Computed values

- Na2WO4 (space group Fd-3m): r2SCAN+U bulk modulus B 60 GPa
- scandium aluminate (ScAlO$_3$) (space group Pna2$_1$): r²SCAN bulk modulus B 178 GPa; vs experimental value: ScAlO3 (Pnma): bulk modulus = 218 GPa (isothermal equation of state from diffraction to 5.2 GPa)
- intermetallic Fe$_5$CoGa$_2$ (space group Pbam): r²SCAN bulk modulus B 163 GPa
- KSr$_7$Cu$_4$(AsO$_4$)$_7$(SO$_4$) (space group Pm): r2SCAN+U bulk modulus B 58 GPa